Crystal & Symmetry & Functional & Remark & Result & experimental value \\
\hline
CrK$_2$F$_4$ & #139 & r²SCAN & - & largest atom-resolved magnetic moment 3.15 μB; μ$_{0M}$ 0.41 T; FM stabilisation energy against the most favourable competing order 0.0 meV per magnetic atom & - \\
MnRb$_2$Br$_4$ & #139 & r2SCAN with spin-orbit coupling in second variation & - & orbital contribution μ$_L$ to the moment of the most magnetic atom in r²SCAN 0.008 μB & - \\
Tm2S3 & Pnma & HSE & - & density 7.02 g cm⁻³; energy relative to competing phases 39 meV/atom & density = 6.83 g/cm³ (III, Sb2S3 type, single crystal, directly measured density) \\
Pt$_2$CoMn & #123 & r²SCAN & - & density 14.86 g cm⁻³; energy relative to competing phases 36 meV/atom; cohesive energy E$_c$ 5.26 eV per atom; N(E$_F$) 0.38 per eV per atom & - \\
Na$_3$BO$_3$ (sodium orthoborate) & #176 & GGA-PBE & - & magnetic moment per atom 0.00 μB/atom & - \\
sodium beryllium phosphate & I-4, No. 82 & r²SCAN & - & formation energy per atom -2.66 eV per atom & - \\
AlTlSe$_2$ & #15 & GGA-PBE & - & formation energy per atom -0.76 eV per atom & - \\
MnMg$_2$PI$_3$ & #25 & r²SCAN & - & magnetic moment per atom 0.00 μB/atom & - \\
Y$_7$Ca$_6$Sb$_3$O$_{24}$ & #2 & r²SCAN & - & magnetic moment per atom 0.00 μB/atom & - \\
Ba3Hf4O11 & Cmmm & GGA-PBE & - & V/N 14.7 Å3/atom & - \\
SiC (silicon carbide) & #187 & GGA-PBE & - & magnetic moment per atom 0.00 μB/atom & - \\
quartz-type gallium phosphate & - & evGW0 & - & calculated E$_g$ 8.71 eV & band gap = 7.1 eV \\
WV$_2$B$_4$ & #71 & GGA-PBE & - & density 8.71 g cm⁻³; energy relative to competing phases 79 meV/atom; cohesive energy E$_c$ 6.93 eV per atom; N(E$_F$) 0.41 per eV per atom & - \\
BPS4 & I222 & r2SCAN+rVV10 & - & formation energy per atom -0.35 eV per atom & - \\
MoTi$_2$CrO$_8$ & #44 & GGA-PBE & - & density 4.82 g cm⁻³; cohesive energy E$_c$ 6.29 eV per atom & - \\
SrEuC$_2$O$_6$ & #160 & r²SCAN & the magnetic order is undecided & largest atom-resolved magnetic moment 6.78 μB; μ$_{0M}$ 0.64 T; FM stabilisation energy against the most favourable competing order 1 meV per magnetic atom & - \\
SCl$_4$ (sulfur tetrachloride) & #2 & r2SCAN+D4 & - & V/N 29.1 Å3/atom & - \\
HfIr3 & Pm-3m & r²SCAN & - & formation energy per atom -0.85 eV per atom & - \\
Pt$_2$USi$_2$ & #129 & r²SCAN & - & density 12.97 g cm⁻³; energy relative to competing phases -104 meV/atom; cohesive energy E$_c$ 6.21 eV per atom; N(E$_F$) 0.48 per eV per atom & - \\
CrLiH$_2$ & #12 & r²SCAN & - & largest atom-resolved magnetic moment 2.73 μB; μ$_{0M}$ 0.00 T; abs((N_↑ − N_↓)/(N_↑ + N_↓)) at E$_F$ 0.0 %; FM stabilisation energy against the most favourable competing order -403 meV per magnetic atom & - \\
KVF$_6$ (potassium hexafluorovanadate(V)) & #148 & r2SCAN+U & - & formation energy per atom -2.99 eV per atom & - \\
VLiK$_2$O$_4$ & #82 & r²SCAN & - & magnetic moment per atom 0.00 μB/atom & - \\
Gd(OH)2Cl & P21/m & r2SCAN+rVV10 & - & largest atom-resolved magnetic moment 6.89 μB; μ$_{0M}$ 0.00 T; FM stabilisation energy against the most favourable competing order -1 meV per magnetic atom & - \\
Mn$_3$Co$_2$F$_{10}$ & #5 & r2SCAN+U & - & magnetic moment per atom 0.07 μB/atom & - \\